Computed values

Fe4As5O13 (P-1) was studied in r2SCAN+U, where its volume equals 14 Å³/atom. In the lab, it shows a volume of 13.43 Å³/atom (diffraction).
Pd₂Pt₄Cu₃ (P3m1) was studied in DFT-r2SCAN, where its volume equals 14 Å³/atom.